Simulation summary

With DFT (LDA), we obtain for Ca2Au in Cmce (-1% uniaxial strain parallel to [100]) a DOS within ~0.2 eV of E_F of 0.803 states/eV per atom. Calculations on IrPtGe in F-43m with DFT (LDA) yield a volume per atom of 15.7 Å³/atom. Calculations on Ag2MgSiS3Se in Cm with DFT-PBEsol (remark: doubtful) yield a harmonic mean of the directional hole effective masses of 0.877 m0. In experiments on unstrained Co2Si (Pnma), the volume is 10.89 Å³/atom (diffraction). With DFT-PBEsol, we obtain for Co2Si in Fm-3m ((001) in-plane biaxial strain of +1%) a volume per atom of 11.9 Å³/atom. With DFT-PBEsol, we obtain for Ga2AlPAs2 in Imm2 a formation energy per atom of -0.38 eV per atom. Calculations on LuSbI6 in C2 with MS-B86bl (remark: doubtful: it includes the strain energy of another functional's geometry) yield a formation energy per atom of -0.86 eV per atom. Calculations on BiSe2 in Ibam with DFT-r2SCAN yield a theoretical density of 7.208 g cm⁻³, an average nearest-neighbour interatomic distance of 2.947 Å, a cell length a of 5.828 Å, a cell parameter along the b axis of 7.611 Å, a lattice constant c of 15.24 Å and an average distance from the Se site to the atoms in its nearest-neighbour shell of 2.933 Å. In the lab, unstrained Hf2S (P63/mmc) shows a density of 11 g/cm³ (x-ray). In the lab, unstrained Hf2S (anti-2Ha-NbS2 type, P63/mmc) shows a = 3.37, c = 11.79 Å. With DFT-r2SCAN, we obtain for Hf2S in P63/mmc (+2.4% uniaxial strain parallel to [11-20]) a lattice constant c of 11.68 Å, a theoretical density of 11.00 g cm⁻³, an average nearest-neighbour interatomic distance of 2.621 Å, a smallest first-neighbour distance of hafnium of 2.621 Å, a longest Hf–neighbour distance in the first coordination sphere of 2.637 Å and a strain averaged over the two transverse directions of -0.663 %. Calculations on Ba2HfSe4 in I4/mmm ((001) biaxial strain, ε_∥ = +1.5%, ε_⊥ = 0) with PET-OMAD-S+D3(BJ) (machine-learned potential) yield an energy difference ΔE with respect to the unstrained lattice of 5.577 meV atom⁻¹ and a half-trace of the in-plane stress tensor (compression negative) of 1.952 GPa. Calculations on TaPtCuZn in F-43m with GAM yield a volume per atom of 15.1 Å³/atom. Calculations on Ni9InSb2 in P-3m1 with DFT-r2SCAN yield a volume per atom of 12.5 Å³/atom. In the lab, Cu2Te (phase not stated) shows an optical gap of 1.04 eV (optical). With vdW-DF3-opt1, we obtain for Cu2Te in P43212 a calculated band gap of 0.00 eV. Calculations on Na3HgF6 in R3 (8 GPa) with optPBE-vdW yield a volume per atom of 12.9 Å³/atom. Calculations on Co3NiMn4 in Im-3m with r²SCAN+rVV10 yield a total magnetic moment per atom of 2.14 μ_B/atom. With PET-OMat-S (machine-learned potential), we obtain for Ba2Ni2In in R-3m (4 GPa) a volume per atom of 28.4 Å³/atom. Calculations on Au4Cd2Sn3BiSb2 in I-42m with DFT-PBEsol (remark: without LO-TO splitting) yield a maximum zone-center phonon frequency (no LO-TO splitting) of 141 1/cm. Calculations on Ti2InN MAX phase with DFT-PBEsol yield a formation energy per atom of -1.22 eV per atom. With PET-MAD-S 1.6 (machine-learned potential), we obtain for Ti3Ta3Al2C4 in P3m1 a volume per atom of 12.9 Å³/atom. Calculations on RbNbO3 in R3m with DFT-HSE06 yield a calculated band gap of 3.75 eV. With DFT (LDA), we obtain for KSeO2Br in P21/m (remark: doubtful: it includes the strain energy of another functional's geometry) a formation energy per atom of -1.34 eV per atom. Calculations on ZnCdAl2Cl8 in P1 with r²SCAN+D3(BJ) yield a volume per atom of 26.2 Å³/atom. Calculations on Sn3Ge4C in P3m1 (-1% uniaxial strain along [0001]) with DFT-r2SCAN yield a volume per atom of 23.9 Å³/atom. Calculations on VTe2 in P63mc with HSE06+D3(BJ) yield a DOS within ~0.2 eV of E_F of 0.385 states/eV per atom, a DOS spin polarization near E_F of 44.50 % and a largest local spin magnetic moment μ_spin of 1.859 Bohr magnetons. With DFT-HSE06, we obtain for Ta2Pd in I4/mmm a volume per atom of 16.8 Å³/atom.